First-principles data

According to DFT-PBEsol, orthorhombic indium monosulfide [Pnnm] (at 3 GPa) has a lattice constant a of 4.046 Å, a lattice constant b of 10.75 Å, a lattice constant c of 3.910 Å, a density of 5.735 g/cm³, a mean distance to the nearest neighbour of 2.504 Å and a shortest distance from In to its first shell of neighbours of 2.504 Å. Experiment gives InS (orthorhombic, Pnnm) a = 4.451, b = 10.65, c = 3.946 Å (single crystal, 275 K, single-crystal X-ray diffraction, on the paper's own axes). Experiment gives InS (orthorhombic, Pnnm) at ambient pressure a density of 5.2 g/cm³ (298 K).
According to DFT-PBEsol, cubic Fe5ZnO8 [F-43m] has a lattice constant a of 8.332 Å, a density of 5.428 g/cm³ and a mean distance to the nearest neighbour of 1.934 Å.
At the DFT-PBEsol level, orthorhombic TaNbO5 [Pmc21] (-1.2% biaxial strain in the (010) plane) shows a lattice constant a of 3.516 Å, a lattice constant b of 5.683 Å, a lattice constant c of 11.83 Å, a density of 4.973 g/cm³, a mean distance to the nearest neighbour of 1.855 Å and a shortest distance from Ta to its first shell of neighbours of 1.817 Å.
According to DFT-PBE, layered lithium cobalt oxide [R-3m] (+3% biaxial strain in the (0001) plane) has a lattice constant a of 2.933 Å, a lattice constant c of 13.76 Å, a density of 4.754 g/cm³, a mean distance to the nearest neighbour of 2.004 Å, a shortest distance from O to its first shell of neighbours of 1.958 Å and a longest distance from O to its first shell of neighbours of 2.142 Å. Measurements on unstrained LiCoO2 (R-3m) find a = 2.818, c = 14.066 Å (diffraction). Measurements on unstrained LiCoO2 (layered, R-3m) find a density of 5.1 g/cm³ (theoretical density).
At the DFT-PBEsol level, trigonal InGa2As2Sb [P3m1] (-2.4% uniaxial strain along [1-100]) shows a lattice constant a of 4.135 Å, a lattice constant c of 10.47 Å, a density of 5.542 g/cm³, a mean distance to the nearest neighbour of 2.533 Å, a shortest distance from Ga to its first shell of neighbours of 2.466 Å and a longest distance from Ga to its first shell of neighbours of 2.647 Å.
At the DFT-r2SCAN level, hexagonal Mg14AgSb [P-6m2] (+1% uniaxial strain along [0001]) shows a lattice constant a of 6.261 Å, a lattice constant c of 10.32 Å, a density of 2.700 g/cm³, a mean distance to the nearest neighbour of 3.106 Å, a shortest distance from Ag to its first shell of neighbours of 3.090 Å and a longest distance from Ag to its first shell of neighbours of 3.130 Å.
At the DFT-PBEsol level, gahnite (zinc aluminate) (+2.25% uniaxial strain along [111]) shows a lattice constant a of 8.148 Å, a density of 4.504 g/cm³, a mean distance to the nearest neighbour of 1.932 Å, a shortest distance from Al to its first shell of neighbours of 1.921 Å, a longest distance from Al to its first shell of neighbours of 1.937 Å and a mean transverse strain of -0.475 %. As measured, unstrained ZnAl2O4 (gahnite, Fd-3m) has a density of 4.62 g/cm³ (298 K, specific gravity). As measured, unstrained ZnAl2O4 (spinel, Fd-3m) has a = 8.086 Å (X-ray diffraction).
According to DFT-PBEsol, tetragonal ordered Cd0.5Mg0.375Zn0.125Te [I-4m2] (at 0.5 GPa) has a lattice constant a of 9.063 Å, a lattice constant c of 12.73 Å, a density of 5.111 g/cm³, a mean distance to the nearest neighbour of 2.733 Å, a shortest distance from Zn to its first shell of neighbours of 2.657 Å and a longest distance from Zn to its first shell of neighbours of 2.657 Å.
At the DFT-PBEsol level, trigonal HfTi2N3 [P-3m1] (-0.5% uniaxial strain along [0001]) shows a lattice constant a of 3.063 Å, a lattice constant c of 7.386 Å, a density of 8.750 g/cm³, a mean distance to the nearest neighbour of 2.142 Å, a shortest distance from N to its first shell of neighbours of 2.116 Å and a longest distance from N to its first shell of neighbours of 2.197 Å.
At the DFT-PBEsol level, monoclinic Ga2Al5As7 [C2] (+3% biaxial strain in the (100) plane) shows a lattice constant a of 12.42 Å, a lattice constant b of 5.851 Å, a lattice constant c of 9.264 Å, a density of 3.995 g/cm³, a mean distance to the nearest neighbour of 2.481 Å and a shortest distance from Ga to its first shell of neighbours of 2.487 Å.
According to DFT (LDA), cubic hafnium oxide [Fm-3m] has a lattice constant a of 4.989 Å, a density of 11.26 g/cm³ and a mean distance to the nearest neighbour of 2.160 Å. Measurements on HfO2 (Fm-3m) find a = 5.12 Å (fluorite) and a density of 10.3 g/cm³ (fluorite, high-temperature phase).
At the DFT-PBE level, monoclinic ordered InTe0.5Se0.25S0.25 [Cm] (-2.25% biaxial strain in the (100) plane) shows a lattice constant a of 11.87 Å, a lattice constant b of 6.819 Å, a lattice constant c of 8.164 Å, a density of 5.640 g/cm³, a mean distance to the nearest neighbour of 2.795 Å and a shortest distance from Se to its first shell of neighbours of 2.654 Å.